DFT results

crystal; symmetry; system; experiment; theory; remark; highest zone-center phonon [cm-1]
RbLiH2; P4/mmm; -; -; PET-OMAD-S (machine-learned potential); without LO-TO splitting; 907
TiSiO4; C2; -; -; SevenNet-l3i5 (machine-learned potential); without LO-TO splitting; 1139
GaN; -; +1% uniaxial strain along [0001]; unstrained GaN (P63mc): highest zone-centre phonon 692 cm⁻¹ (300 K, inelastic x-ray scattering); PBEsol; without LO-TO splitting; 668
Ru4SiPd; No. 187; -; -; SevenNet-l3i5 (machine-learned potential); without LO-TO splitting; 259
CuBr; -; sheet, on the lattice of CuI; -; LDA; without LO-TO splitting; 189
AgSc2S4; No. 139; -; -; PET-OMat-S (machine-learned potential); without LO-TO splitting; 395
BaSrZr2O6; No. 44; -; -; rigid-ion Morse (force field); without LO-TO splitting; 944
GaIn3N4; No. 215; -; -; revPBE; without LO-TO splitting; 552